Within DFT-PBEsol, NbC (No. 194) is found to have a room-temperature resistivity of 32.5 uOhm cm. In experiments on NbC (Fm-3m), the resistivity is 19 μΩ cm.

Within DFT-PBEsol, rock-salt MgS (Fm-3m) (at 10 GPa) is found to have an average volume per atom of 15.7 A^3/atom. Experimentally, MgS (Fm-3m) at ambient pressure has a volume of 17.61 Å³/atom (diffraction).